r2SCAN gives Y3MnAlS7 in P63 (remark: not the ground state) a unit-cell parameter a of 9.681 angstrom and a lattice parameter c of 6.172 angstrom. In experiments on it, a = 9.626, c = 6.12 Å.
r2SCAN predicts that HfPdCu in P4/nmm has a unit-cell parameter a of 3.390 angstrom and a lattice parameter c of 8.341 angstrom.
r2SCAN predicts that a chlorine substitutional on selenium in AgAlSSe in I2<sub>1</sub>2<sub>1</sub>2<sub>1</sub> (1 in 8) has a unit-cell parameter a of 5.835 angstrom, a lattice constant b of 6.016 angstrom, a lattice parameter c of 10.55 angstrom, an average bond length at the dopant site (4 nearest neighbors) of 2.986 angstrom and a relative change in volume per atom of 1.403 %.
r2SCAN gives a tantalum substitutional on zirconium (next to 6 Cu and 6 P) in Zr<sub>3</sub>Fe<sub>2</sub>Cu<sub>2</sub>P<sub>4</sub> in P-3m1 (1 in 9) a unit-cell parameter a of 3.724 angstrom, a lattice parameter c of 13.28 angstrom, an average bond length at the dopant site (12 nearest neighbors) of 2.800 angstrom and a relative change in volume per atom of -0.984 %.
PBEsol gives a titanium substitutional on copper (site 1 of 2) in BaCu<sub>3</sub>O<sub>4</sub> in Cmmm (1 in 12) a unit-cell parameter a of 5.531 angstrom, a lattice constant b of 10.93 angstrom, a lattice parameter c of 3.936 angstrom, an average bond length at the dopant site (4 nearest neighbors) of 1.909 angstrom and a relative change in volume per atom of 1.051 %.
r2SCAN gives a phosphorus substitutional on tin in cadmium stannate (Cd<sub>2</sub>SnO<sub>4</sub>) in Pbam (1 in 4) a unit-cell parameter a of 5.570 angstrom, a lattice constant b of 9.884 angstrom, a lattice parameter c of 3.141 angstrom, an average bond length at the dopant site (6 nearest neighbors) of 1.778 angstrom and a relative change in volume per atom of -2.642 %.
r2SCAN gives Na substituting for Li in LiSr2CuO4 in P4/mmm (1 in 4) a unit-cell parameter a of 5.588 angstrom, a lattice parameter c of 3.410 angstrom, an average bond length at the dopant site (4 nearest neighbors) of 2.138 angstrom and a relative change in volume per atom of 1.609 %.
r2SCAN predicts that Pd<sub>9</sub>Cu<sub>2</sub>Zn in P4/mmm has a unit-cell parameter a of 3.860 angstrom and a lattice parameter c of 11.48 angstrom.
PBEsol predicts that BaMn2Ge2 in I4/mmm has a unit-cell parameter a of 4.026 angstrom and a lattice parameter c of 12.43 angstrom. Experiment gives it a = 4.47, c = 10.99 Å.
r2SCAN gives a sulfur substitutional on selenium (next to 1 Mg and 3 Zn) in Mg<sub>2</sub>Zn<sub>2</sub>Se<sub>3</sub>Te in Cm (1 in 12) a unit-cell parameter a of 13.78 angstrom, a lattice constant b of 4.180 angstrom, a lattice parameter c of 7.271 angstrom, an average bond length at the dopant site (4 nearest neighbors) of 2.423 angstrom and a relative change in volume per atom of -0.912 %.
r2SCAN predicts that thallium pentaphosphide (TlP<sub>5</sub>) in Pmc2<sub>1</sub> has a unit-cell parameter a of 6.512 angstrom, a lattice constant b of 7.123 angstrom and a lattice parameter c of 12.33 angstrom. In the lab, it shows a = 6.465, b = 6.925, c = 12.118 Å (diffraction, on the paper's own axes).
r2SCAN predicts that a calcium substitutional on tellurium in β-tellurium trioxide (1 in 8) has a unit-cell parameter a of 4.956 angstrom, a lattice parameter c of 13.45 angstrom, an average bond length at the dopant site (6 nearest neighbors) of 2.236 angstrom and a relative change in volume per atom of 3.312 %.
r2SCAN gives a ruthenium substitutional on tin in stannite-type CZTS (1 in 4) a unit-cell parameter a of 5.373 angstrom, a lattice parameter c of 10.74 angstrom, an average bond length at the dopant site (4 nearest neighbors) of 2.258 angstrom and a relative change in volume per atom of -2.207 %.
r2SCAN gives GaB<sub>4</sub>P<sub>4</sub>Sb in I-4 a unit-cell parameter a of 7.649 angstrom and a lattice parameter c of 4.878 angstrom.
r2SCAN predicts that an aluminum substitutional on cobalt in Zr<sub>5</sub>CoPb<sub>3</sub> in P6<sub>3</sub>/mcm (1 in 4) has a unit-cell parameter a of 8.781 angstrom, a lattice parameter c of 5.910 angstrom, an average bond length at the dopant site (6 nearest neighbors) of 2.720 angstrom and a relative change in volume per atom of 0.692 %.
r2SCAN gives Mg<sub>2</sub>InAl<sub>3</sub>O<sub>8</sub> in C2/m a unit-cell parameter a of 10.09 angstrom, a lattice constant b of 5.774 angstrom and a lattice parameter c of 5.926 angstrom.
r2SCAN gives MgCd3Te4 in I-42m a unit-cell parameter a of 6.533 angstrom and a lattice parameter c of 13.07 angstrom.
PBEsol predicts that MnSnIn<sub>4</sub>S<sub>8</sub> in R3m (remark: not the ground state) has a unit-cell parameter a of 7.748 angstrom and a lattice parameter c of 17.61 angstrom.
r2SCAN gives ZrTi2N3 in I4/mmm a unit-cell parameter a of 3.102 angstrom and a lattice parameter c of 13.13 angstrom.
HSE06+D3 predicts that InGaSSe in P3m1 has a unit-cell parameter a of 3.801 angstrom, a lattice parameter c of 8.263 angstrom, a density ρ of 4.747 g/cm³, a mean NN distance of 2.494 angstrom and a mean layer spacing of 8.263 angstrom.
r2SCAN gives a tin substitutional on indium (next to 3 As and 1 Sb) in ordered InAs<sub>0.875</sub>Sb<sub>0.125</sub> in I-42m (1 in 16) a unit-cell parameter a of 6.194 angstrom, a lattice parameter c of 24.66 angstrom, an average bond length at the dopant site (4 nearest neighbors) of 2.725 angstrom and a relative change in volume per atom of 0.933 %.
r2SCAN gives a platinum substitutional on palladium in Y<sub>3</sub>IrPd<sub>2</sub>Al<sub>3</sub> in P31m (1 in 6) a unit-cell parameter a of 7.032 angstrom, a lattice parameter c of 4.133 angstrom, an average bond length at the dopant site (9 nearest neighbors) of 2.887 angstrom and a relative change in volume per atom of -0.126 %.
PBEsol gives a thin (10-11)-oriented layer of Zn<sub>4</sub>Al (about 10 Å thick ({733} on the underlying cubic axes)) a unit-cell parameter a of 2.779 angstrom, a lattice constant b of 21.89 angstrom, a mean NN distance of 2.586 angstrom and a thickness between the outermost atoms of 9.239 angstrom.
HSE06 gives CsRbMgSn in Amm2 a unit-cell parameter a of 6.835 angstrom, a lattice constant b of 11.90 angstrom and a lattice parameter c of 9.094 angstrom.
PBEsol gives Al<sub>2</sub>Ga<sub>2</sub>SeTe<sub>5</sub> in P1 a unit-cell parameter a of 4.085 angstrom, a lattice constant b of 7.130 angstrom, a lattice parameter c of 11.05 angstrom, a density ρ of 5.061 g/cm³, a mean NN distance of 2.556 angstrom and an average distance from Se to its 3 nearest neighbors of 2.488 angstrom.
r2SCAN predicts that La<sub>8</sub>P<sub>3</sub>NS<sub>3</sub> in R-3m has a unit-cell parameter a of 8.382 angstrom and a lattice parameter c of 20.33 angstrom.
r²SCAN+rVV10 predicts that ScGeSb<sub>3</sub>Te<sub>7</sub> in P3m1 has a unit-cell parameter a of 4.237 angstrom and a lattice parameter c of 24.08 angstrom.
r2SCAN predicts that a cadmium substitutional on aluminum in HfGaAl<sub>2</sub> in I4/mmm (1 in 18) has a unit-cell parameter a of 3.893 angstrom, a lattice parameter c of 9.060 angstrom, an average bond length at the dopant site (12 nearest neighbors) of 2.934 angstrom and a relative change in volume per atom of 0.960 %.
r²SCAN+rVV10 predicts that ordered MoSe<sub>0.25</sub>Te<sub>1.75</sub> in Cm has a unit-cell parameter a of 28.84 angstrom, a lattice constant b of 3.511 angstrom and a lattice parameter c of 6.080 angstrom.
r2SCAN gives a phosphorus substitutional on arsenic in Sr<sub>2</sub>Mn<sub>3</sub>As<sub>2</sub>O<sub>2</sub> in C2/m (1 in 8) a unit-cell parameter a of 5.821 angstrom, a lattice constant b of 5.823 angstrom, a lattice parameter c of 9.955 angstrom, an average bond length at the dopant site (4 nearest neighbors) of 2.514 angstrom and a relative change in volume per atom of -0.495 %.
r2SCAN predicts that a platinum substitutional on rhodium in Ti<sub>3</sub>IrRhIn<sub>3</sub> in P3 (1 in 6) has a unit-cell parameter a of 7.324 angstrom, a lattice parameter c of 3.043 angstrom, an average bond length at the dopant site (11 nearest neighbors) of 2.818 angstrom and a relative change in volume per atom of 0.236 %.
PBEsol gives ScCo<sub>2</sub>NiC in P4/mmm a unit-cell parameter a of 3.752 angstrom and a lattice parameter c of 3.847 angstrom.